Calculations on rhombohedral aluminium carbide(112̄0) (space group R3̄m) with r2SCAN+rVV10 yield an ionisation potential from a semi-local functional of 4.73 eV and an electron affinity (semilocal DFT) of 3.07 eV. When Tl2TeS3 (Pnma) is measured, the volume is 27.41 Å³/atom (293 K, diffraction). With r2SCAN+rVV10, we obtain for Tl₂TeS₃ (space group Pnma) an average volume per atom of 27 Å³ per atom. With r2SCAN, we obtain for Ti₃V₂Si₃ (space group P6₃/mcm) an average volume per atom of 14 Å³ per atom. With HSE06, we obtain for tetragonal PTO (space group P4mm) (remark: or more) a largest principal electron effective mass (HSE06) of 50 mₑ. With r2SCAN, we obtain for Mo₃₂Si₁₆S (space group I4̄2m) (nonmagnetic calculation) a formation energy of -0.2 eV/atom. With r2SCAN+U, we obtain for Ti2VO4 (space group C2/m) a magnetisation μ0M of 0.00 T and an energetic preference for ferromagnetism over the lowest-lying alternative ordering of -129 meV per magnetic atom. With r2SCAN, we obtain for Ra₃Zr₂O₇ (space group I4/mmm) a mass per unit volume of 8.00 g cm⁻³, an energy above the lowest-energy combination of other phases of -1 meV per atom and an E_coh of 6.35 eV/atom. Calculations on Sr₂₄AlSb₈O₃(BO₃)₇ (space group P6̄m2) with r2SCANh yield a theoretical energy band gap of 2.9 eV. With r2SCAN, we obtain for ZrNi2 (space group Fd-3m) a magnetic moment of 0.0 μB/atom. Calculations on interstitial P in BaSiO3 (space group R-3m) with the study of a defect (r2SCAN, against HSE06's band edges) yield a ΔHf of the defect at EF = E_VBM + Eg/2 in its most favorable growth limit of 4.76 eV. With r2SCAN, we obtain for arsenopyrite-type FeAsSe a bulk modulus B of 132 GPa. With r2SCAN, we obtain for Ba₄Mn₃TiO₁₂ (space group R3̄m) a formation energy of -2.8 eV/atom. With HSE06, we obtain for KPrSiSe₄ (space group P2₁) (remark: 4f levels left out) a theoretical energy band gap of 3.0 eV. Calculations on BiTa₃O₉ (space group P2₁/m) with DD-r2SCANH with spin-orbit coupling yield a theoretical energy band gap of 4.5 eV. With HSE06, as a correction to r2SCAN+rVV10, we obtain for AgIn₃As₂S₂(001) (space group P4̄m2) a HSE06 ionisation potential (IP) of 5.70 eV and an E_vac − E_CBM (HSE06, most stable face) of 4.91 eV. Calculations on TiTaMo (space group C2/m) with r2SCAN yield a formation energy of -0.1 eV/atom. Calculations on Sr₂CaF₆ (space group P3̄m1) with r2SCAN+rVV10 yield a formation energy of -4.3 eV/atom. Calculations on the (210) surface of MnP-type VAs (space group Pnma) with r2SCAN yield a surface energy of 1.5 J/m2. With r2SCAN+U, we obtain for NiMnF₆ (space group R3̄) a bulk modulus B of 40 GPa. With r2SCAN, quasi-harmonic to first order, we obtain for Ti2TaC3 (space group Immm) an average linear CTE at room temperature (r2SCAN) of 5.8 10⁻⁶/K, a linear thermal expansivity α averaged from 300 K to 1000 K using the r2SCAN meta-GGA of 7.1 10⁻⁶/K, an average Grüneisen parameter at room temperature (r2SCAN) of 1.74 and a thermal pressure coefficient αK_T at room temperature calculated with r²SCAN of 4.87 MPa/K. Calculations on CaFe2O4-type BaDy₂O₄ with r2SCAN yield a bulk modulus B of 127 GPa. With r2SCAN+rVV10, we obtain for NaSnO(AsO₄) (space group C2/c) a theoretical energy band gap of 3.1 eV. With r2SCAN+U, we obtain for NaCr₃O₈ (space group C2/m) a maximum magnetic moment on an individual atom of 2.32 μB, a magnetisation μ0M of 0.00 T and an energetic preference for ferromagnetism over the lowest-lying alternative ordering of -5 meV per magnetic atom. Calculations on Ti₃NbC (space group C2/m) with r2SCAN yield a bulk modulus B of 153 GPa.